## NaCl-type BrCu
DFT (LDA) results
cell volume per atom: 17.4 Å³ per atom
expt.: BrCu (F-43m): volume = 23.03 Å³/atom (diffraction)

## CrF<sub>7</sub>K<sub>3</sub> (space group P4/mbm), +3% uniaxial strain along [100]
DFT (PBE) results
cell volume per atom: 16.8 Å³ per atom